Calculations on rhombohedral MoCu₂ (R3̄m) with DFT-LDA (remark: doubtful: it includes the strain energy of another functional's geometry) yield a ΔHf of 0.3 eV per atom.

With optB88-vdW, we obtain for tetragonal Y₂ScGaN (P4/mmm) a density of states within about 0.2 eV of the Fermi energy of 0.447 states/eV per atom.

With PET-OMat-S (machine-learned potential), we obtain for tetragonal Ti₈Mo₂NiPt (I4/mmm) a V/N of 16 A^3/atom.

With r2SCAN meta-GGA, we obtain for Y8Si5C (I-4) (+2.4% biaxial strain in the (001) plane) a minimum optical phonon frequency ω_min at the Γ point (imaginary modes negative) of 47.43 cm^-1.

Calculations on Li2CrInO4 (C2/m) with DFT (PBEsol) yield a V/N of 10 A^3/atom.

With rev-vdW-DF2, we obtain for rhombohedral ZnF₂ (R3̄m) a V/N of 12 A^3/atom. In experiments on ZnF2 (P42/mnm), the volume is 11.56 Å³/atom (diffraction).

Calculations on tetragonal Zr₂Sn (I4/mmm) with MACE-MPA-0 (machine-learned potential) yield a ΔHf of -0.4 eV per atom.

Calculations on triclinic Al₂Ga₂PAs₂Sb (P1) with SevenNet-0+D3(BJ) (machine-learned potential) yield a bulk modulus B0 of 69 GPa.